First-principles data

cubic TaBiBa2O6 [Fm-3m, #225]
functional: PBE
cell volume per atom: 16.3 Å3/atom

zinc-blende tin monocarbide
functional: PBE
cell volume per atom: 16.9 Å3/atom

marcasite-type osmium diphosphide, +1.6% strain applied along the [010] axis
functional: PBEsol
cell volume per atom: 14.7 Å3/atom
measured: unstrained OsP2 (Pnnm): volume 14.45 Å³/atom (120 K, diffraction)

trigonal Pb3Co6TiSi3 [P3m1, #156]
functional: PET-OMat-S (machine-learned potential)
cell volume per atom: 14.7 Å3/atom

white tin (elemental tin), (001)-plane biaxial strain: -1.5%
functional: PBE
cell volume per atom: 27.8 Å3/atom
measured: unstrained Sn (I41/amd): volume 27.05 Å³/atom (diffraction)

tetragonal NaSbHf2O6 [I-42m, #121]
functional: MACE-MPA-0 (machine-learned potential)
cell volume per atom: 13.3 Å3/atom

orthorhombic ordered In0.25Al0.75 [Cmmm, #65]
functional: WC
cell volume per atom: 18.8 Å3/atom

rock-salt columbium carbide [Fm-3m, #225]
functional: PBE
cell volume per atom: 11.3 Å3/atom
measured: volume 11.16 Å³/atom (diffraction)

trigonal Hf3S4Se2 [P-3m1, #164], ordering with P-3m1 symmetry, 17% of pairs unlike
functional: vdW-DF-cx
cell volume per atom: 22.6 Å3/atom

trigonal ordered Si0.5Sn0.5 [P3m1, #156]
functional: LDA
cell volume per atom: 26.6 Å3/atom

monoclinic Ti3Te4 [C2/m, #12], (001)-plane biaxial strain: -1%
functional: PBE
cell volume per atom: 23.9 Å3/atom

orthorhombic ordered SrZr0.25Hf0.75O3 [Pmmm, #47], under an applied pressure of 2 GPa
functional: r2SCAN
cell volume per atom: 13.8 Å3/atom

orthorhombic Sn3PbGe4 [Amm2, #38]
functional: LAK
cell volume per atom: 31.6 Å3/atom

orthorhombic LaSi6 [Cmcm, #63]
functional: LDA
cell volume per atom: 18.0 Å3/atom

trigonal ordered Mg0.25Zn0.75O [P3m1, #156], (0001)-plane biaxial strain: -1%
functional: PBEsol
cell volume per atom: 11.7 Å3/atom

stannite SnHgCu2Se4
functional: r2SCAN
cell volume per atom: 24.7 Å3/atom
measured: volume 24.25 Å³/atom (diffraction)